Task: estimate the DFT (PBEsol) result for the (001) surface of cubic iron (Fe) (space group Fm3̄m) (thickness t = 6.8 Å).
Answer: work function φ 4.9 eV
Experimentally, Fe (Im-3m) has a work function of 4.67 eV ((001) face).